First-principles data

Q: What does PBE give for Mg3SSe2 (I-4m2)?
A: The bulk modulus is 49 GPa.

Task: estimate the PBE result for ScIn2AlN4 (P-42m).
Answer: bulk modulus 142 GPa

Q: What does PET-MAD-S 1.6 (machine-learned potential) give for BaBr2 (Fm-3m) (on the lattice of BaCl2)?
A: The bulk modulus is 51 GPa.
Experimentally, unstrained BaBr2 (Pnma) has a bulk modulus of 38.6 GPa.

Q: What does PET-OMat-S (machine-learned potential) give for HfWSi (P3m1)?
A: The bulk modulus is 151 GPa.

Q: What does PBE give for anti-NiAs-type niobium nitride (starting from the NiAs-type structure)?
A: The bulk modulus is 306 GPa.
Experiment gives NbN (hexagonal epsilon-NbN, P63/mmc) a bulk modulus of 373.3 GPa (ceramic, 300 K, ultrasonic interferometry).

Q: What does PBEsol give for ruthenium (Fm-3m)?
A: The bulk modulus is 345 GPa.
In experiments on Ru (P63/mmc), the bulk modulus is 320.8 GPa (300 K).

Task: estimate the MACE-MPA-0 (machine-learned potential) result for AlScSi2O7 (C2).
Answer: bulk modulus 167 GPa

Task: estimate the PBEsol result for iridium.
Answer: bulk modulus 390 GPa
In experiments on it, the bulk modulus is 355 GPa (fcc).